Computed values

[LDA] rock-salt GeS (Fm-3m): volume = 19 Å³/atom; vs lab value: GeS (Pnma): volume 20.48 Å³/atom (diffraction)
[PBEsol] BaHgF4 (R-3m) (remark: doubtful): hole mass (harmonic mean over directions) = 2.430 m_e